Simulation summary

The (311) facet of cubic Ir3 V1 (Pm-3m, #221) (t_film = 6.9 Å) was studied in MACE-MPA-0 (machine-learned potential), where its surface energy per unit area equals 2.99 J m-2. Sb substituting for Se (site 4 of 5) in WMo3S3Se5 (Pm) (1 in 10) was studied in r2SCAN+D3(BJ)-ATM (remark: doubtful: the moment doesn't fit the electron count, so bands are partly filled on this k-mesh), where its M_tot per cell equals 0.654 Bohr magnetons and its largest local magnetic moment (spin contribution) equals 0.152 Bohr magnetons. Within r²SCAN, Cd on the In site (Cd_{In}) in rhombohedral IGZO (R3m, #160) (substitution level 1/4) is found to have a substitution energy E_sub of 3.11 eV. Within r²SCAN, Ga substituting for In (site 1 of 6) in In3N2As (P3m1) (1 in 18) is found to have a lattice parameter a of 3.745 Å, a unit-cell parameter c of 18.77 Å, a mean distance between the dopant and the closest atom of 1.954 Å and a ΔV/V (per-atom volumes) of -1.319 %. A sheet of CaFAt (P4/nmm) (2 layers) was studied in r2SCAN+D3(BJ), where its ionisation energy equals 6.01 eV. Within PET-OMAD-S (machine-learned potential), the (001) facet of MnP-type RhSb (t_film = 9.5 Å) is found to have a surface energy per unit area of 1.09 J m-2. Within r²SCAN, spinel ZnGa2O4 (Fd-3m) is found to have a hole effective mass (harmonic mean over directions) of 1.601 m₀. The (100) facet of tetragonal Hf2 In5 (P4/mbm, #127) (t_film = 5.1 Å) was studied in HSE (remark: doubtful: it includes the strain energy of another functional's geometry), where its surface energy per unit area equals 1.03 J m-2. Within HSE06+D3(BJ), Sb on the S site (Sb_{S}) in rhombohedral gallium(II) sulfide (R-3m, #166) (substitution level 1/26) is found to have a theoretical maximum gap around the Fermi energy of 1.969 eV and a theoretical HOMO-LUMO gap of 0.000 eV. Experiment gives GaS (3-layer polytype, R-3m) a band gap of 2.55 eV (film, room-temperature photoluminescence). Ta on the Nb site (Ta_{Nb}) in tetragonal Ag2 Co4 Nb1 Ti1 (P-4m2, #115) (substitution level 1/4) was studied in r²SCAN (remark: doubtful), where its substitution energy E_sub equals -0.10 eV. Within GGA-PBEsol, Ir on the Sn site (Ir_{Sn}) in orthorhombic strontium orthostannate (Cmce, #64) (substitution level 1/4) is found to have a substitution energy E_sub of 3.38 eV. Neutral Au on the In site (Au_{In}) (site 1 of 3) in trigonal Au4 In3 Sb1 Sn2 (P3m1, #156) (simulation box of 30 atoms) was studied in r²SCAN, where its D(E) averaged from about 0.4 eV below to about 0.4 eV above EF equals 0.372 states/eV per atom. Within SevenNet-l3i5 (machine-learned potential), rhombohedral Mg1 N1 Y3 (R-3c, #167) (remark: doubtful; without LO-TO splitting) is found to have a highest-frequency Γ mode without LO–TO splitting of 401 1/cm. Within GGA-PBEsol, a neutral N-on-Si antisite in Ti4AuSiN2 (P-6m2) (32-atom cell, from the pure elements) is found to have a formation enthalpy of 1.31 eV. Within r²SCAN, the (110) facet of cubic Ge1 Ir1 Mn1 Ru1 (F-43m, #216) (t_film = 8.5 Å) is found to have a D(E) averaged from about 0.2 eV below to about 0.2 eV above EF of 0.637 states/eV per atom, a spin polarisation in the vicinity of the Fermi level of 35.10 % and a largest local magnetic moment (spin contribution) of 4.089 Bohr magnetons. Within HSE, the (0001) facet of rhombohedral Lu1 O3 Y1 (R-3, #148) (t_film = 14.9 Å) is found to have a theoretical minimum vertical band gap of 3.577 eV. Within HSE, Mg on the Zr site (Mg_{Zr}) in AlB2-type zirconium diboride (substitution level 1/8) is found to have a substitution energy E_sub of 3.44 eV. Se substituting for P (site 3 of 3) in In6N2P3Sb (Pm) (1 in 6) was studied in r²SCAN, where its D(E) averaged from about 0.4 eV below to about 0.4 eV above EF equals 0.131 states/eV per atom. F on the O site (F_{O}) (site 1 of 3) in monoclinic Ir1 O8 S2 (C2/m, #12) (substitution level 1/24) was studied in r2SCAN+D3(BJ), where its lattice parameter a equals 9.534 Å, its lattice parameter b equals 6.759 Å, its unit-cell parameter c equals 4.585 Å, its mean distance between the dopant and the closest atom equals 1.707 Å and its ΔV/V (per-atom volumes) equals 1.322 %. The (100) facet of orthorhombic Ba1 Co1 Si2 (Pmmn, #59) (t_film = 5.8 Å) was studied in GGA-PBEsol, where its D(E) averaged from about 0.2 eV below to about 0.2 eV above EF equals 0.779 states/eV per atom. A neutral Zr-site vacancy (V_{Zr}) in hexagonal Co1 Hf3 Sb2 Zr3 (P-62m, #189) (pure-element reservoirs, 27-atom supercell) was studied in HSE (remark: doubtful: it includes the strain energy of another functional's geometry), where its formation enthalpy equals 3.22 eV. Ti on the Zr site (Ti_{Zr}) in orthorhombic Pd1 Si1 Zr1 (Pnma, #62) (substitution level 1/8) was studied in r²SCAN, where its lattice parameter a equals 6.610 Å, its lattice parameter b equals 3.876 Å, its unit-cell parameter c equals 7.591 Å, its average distance from the dopant site to its 15 nearest neighbors equals 3.030 Å and its ΔV/V (per-atom volumes) equals -1.233 %. A neutral Rh vacancy in La3Rh2 (R-3) (30-atom cell) was studied in HSE, where its D(E) averaged from about 0.4 eV below to about 0.4 eV above EF equals 0.680 states/eV per atom. Within r²SCAN, Ga substituting for Fe (15-fold site) in Fe5Si3 (P63/mcm) (1 in 20) (remark: doubtful) is found to have a M_tot per cell of 33.19 Bohr magnetons.